CdCaF4 (P4/mmm); HSE06; calculated minimum vertical gap between the valence and conduction bands: 6.66 eV
MgSrK2Sb2 (Pmc2_1); HSE06; calculated minimum vertical gap between the valence and conduction bands: 1.30 eV
Pr3TlO6 (Cmc2_1); HSE06 (remark: 4f levels left out); calculated minimum vertical gap between the valence and conduction bands: 3.18 eV; calculated band gap with SOC: 3.03 eV
Magnéli phase V5O9 (P-1); r2SCANh; calculated minimum vertical gap between the valence and conduction bands: 0.96 eV; calculated density: 4.70 g/cc; energy above the lowest-energy combination of other phases: -3 meV/atom [measured: band gap = 0.2 eV]
orthorhombic ZrCaO3 (Pnma); PBE0; calculated minimum vertical gap between the valence and conduction bands: 6.43 eV; calculated density: 4.64 g/cc; energy above the lowest-energy combination of other phases: -20 meV/atom [measured: density = 4.621 g/cm³ (perovskite type, X-ray cell volume)]
AlS (R3m); r2SCAN+D4; calculated minimum vertical gap between the valence and conduction bands: 2.88 eV
Bi4O7 (P-1); HSE06; calculated minimum vertical gap between the valence and conduction bands: 2.32 eV [measured: band gap = 1.82 eV (powder, UV-vis diffuse reflectance)]
UScBa2O6 (Fm-3m); HSE06; calculated minimum vertical gap between the valence and conduction bands: 4.03 eV
KNa2ErI6 (C2); HSE06 (remark: 4f levels left out); calculated minimum vertical gap between the valence and conduction bands: 4.50 eV; calculated band gap with SOC: 4.06 eV
GaZn2AgSe4 (I-42m); HSE06; calculated minimum vertical gap between the valence and conduction bands: 1.84 eV
Rh2BeO4 (Pnma); HSE06; calculated minimum vertical gap between the valence and conduction bands: 2.94 eV; calculated band gap with SOC: 2.84 eV; calculated density: 6.94 g/cc; energy above the lowest-energy combination of other phases: -50 meV/atom
LaRb2Cl5 (Pnma); HSE06; calculated minimum vertical gap between the valence and conduction bands: 6.42 eV
PN5S3F2 (R3m); r2SCAN+rVV10; calculated minimum vertical gap between the valence and conduction bands: 2.79 eV
V2O11Se2 (C2/c); HSE06; calculated minimum vertical gap between the valence and conduction bands: 3.80 eV
1T-SnSe2 (P-3m1); HSE06; calculated minimum vertical gap between the valence and conduction bands: 1.85 eV [measured: smallest direct gap = 1.62 eV (optical measurement)]
hexagonal Y2O2S; HSE06; calculated minimum vertical gap between the valence and conduction bands: 4.40 eV
brannerite-type ZnV2O6 (C2/m); HSE06; calculated minimum vertical gap between the valence and conduction bands: 3.85 eV [measured: smallest direct gap = 2.6 eV (powder, diffuse reflectance)]
MgP4O6Cl10 (P-1); HSE06; calculated minimum vertical gap between the valence and conduction bands: 5.49 eV
NdLaTe3 (Pnma); HSE06 (remark: 4f levels left out); calculated minimum vertical gap between the valence and conduction bands: 0.62 eV
SnGa2MgN4 (Pmn2_1); HSE06; calculated minimum vertical gap between the valence and conduction bands: 2.57 eV
Ta2RaO6 (Cmcm); HSE06; calculated minimum vertical gap between the valence and conduction bands: 4.50 eV; calculated band gap with SOC: 4.44 eV
Tl2Li2GeTe4 (Ibam); HSEsol; calculated minimum vertical gap between the valence and conduction bands: 1.28 eV; calculated density: 6.10 g/cc
Ge5Te6 (C2/c); HSE06; calculated minimum vertical gap between the valence and conduction bands: 0.75 eV; calculated band gap with SOC: 0.48 eV
Sb2O3 (Fd-3m); HSE06+D3; calculated minimum vertical gap between the valence and conduction bands: 4.28 eV; calculated density: 5.86 g/cc; energy above the lowest-energy combination of other phases: -18 meV/atom [measured: density = 5.5 g/cm³ (senarmontite, 298 K); Sb2O3 (orthorhombic, Pccn): optical gap = 3.3 eV]